Calculated properties

compound & symmetry & case & method & result & experimental value \\
\hline
C₁₉H₁₅NO₆S₄ & P-1, no. 2 & - & DSH & calculated Eg (direct) 2.788 eV & - \\
MgNa₂SiSe₄ & I-42m, no. 121 & in the MgAg₂SiSe₄ lattice & DFT-LDA & calculated Eg (direct) 2.102 eV & - \\
LaYScAlO₆ & R3, no. 146 & -1.5% [11-20] uniaxial strain & DFT (PBEsol) & calculated Eg (direct) 4.442 eV & - \\
Ba₃In₂O₆ & I4/mmm, no. 139 & - & PBEsol+D3 & calculated Eg (direct) 1.402 eV & - \\
Ag₂SiSeTe₂ & Cmc2₁, no. 36 & biaxial ε∥ = +0.8%, (100) plane & PBE0 & calculated Eg (direct) 2.039 eV & - \\
fluorite TiO2 & Fm-3m & - & HSE06 hybrid DFT & calculated Eg (direct) 3.379 eV; relative energy E_rel (reference: Pbcn structure) 290.2 meV per atom & TiO2 (anatase, I41/amd): smallest direct gap = 3.98 eV (experiment quoted from earlier work) \\
C₁₄H₁₄N₄O₄ & P-1, no. 2 & biaxial ε∥ = +3%, (100) plane & DD-PBE0 & calculated Eg (direct) 5.011 eV & - \\
NaBaTiBiO6 & F-43m & - & GW (G0W0 from PBE) & calculated Eg (direct) 2.467 eV & - \\
AgIrS₂ & P-3m1, no. 164 & - & HISS & calculated Eg (direct) 2.280 eV; hole eff. mass (directional harmonic avg.) 0.449 m₀; elastic constant C11 203.0 GPa; elastic constant C12 80.45 GPa; elastic constant C13 76.88 GPa; elastic constant C33 121.5 GPa & - \\
C10H16O5 & P1 & at 2 GPa & RS-DDH & calculated Eg (direct) 9.372 eV & - \\
Mg₂HgZnSe₄ & R3m, no. 160 & in the Mg₂HgZnS₄ lattice & r2SCAN meta-GGA & calculated Eg (direct) 1.384 eV & - \\
PbGe₂F₆ & C2/m, no. 12 & - & rVV10 & calculated Eg (direct) 3.417 eV & - \\
Sr₂Ca₂Sb₂Se & I4/mmm, no. 139 & - & HSE06 hybrid DFT & calculated Eg (direct) 1.586 eV; hole eff. mass (directional harmonic avg.) 0.331 m₀ & - \\
NaLiNb₂Se₄ & P-3m1, no. 164 & - & mBEEF & calculated Eg (direct) 1.276 eV & - \\
Li₃SeH & Pm-3m, no. 221 & biaxial ε∥ = -0.5%, (111) plane & HSE06 hybrid DFT & calculated Eg (direct) 5.129 eV; total energy per atom referenced to zero strain 0.234 meV per atom; average in-plane stress (σxx + σyy)/2 (tensile > 0) -0.481 GPa & - \\
La₂MoO₆ & Ccce, no. 68 & - & HSE06 hybrid DFT & calculated Eg (direct) 4.075 eV & La2MoO6 (I-42m): band gap = 3.65 eV (powder, absorption edge from reflection spectrum) \\
MgSnBr₆ & P312, no. 149 & - & MGGAC & calculated Eg (direct) 1.742 eV & - \\
Na₂ZrSeO₆ & R-3, no. 148 & biaxial ε∥ = -2%, (0001) plane & DFT (PBEsol) & calculated Eg (direct) 2.030 eV & - \\
Ga₃AlN₃P & R3m, no. 160 & biaxial ε∥ = -1%, (0001) plane & r2SCAN meta-GGA & calculated Eg (direct) 0.398 eV & - \\
Pb₃SeOI₂ & Cm, no. 8 & - & r2SCAN meta-GGA & calculated Eg (direct) 1.817 eV & - \\
Ag₂ZnSnSeTe₃ & Cm, no. 8 & - & HSE06 hybrid DFT & calculated Eg (direct) 0.350 eV & - \\
ZnTe & P63mc & -1% biaxial strain in the (0001) plane & AM05 & calculated Eg (direct) 1.298 eV & unstrained ZnTe (F-43m): band gap = 2.26 eV \\
K₂CaSnO₄ & P2/m, no. 10 & - & TM & calculated Eg (direct) 2.031 eV & - \\
Cs2TeBr6 & Fm-3m & on the lattice of Cs2TeI6 & DD-r2SCANH & calculated Eg (direct) 4.461 eV & - \\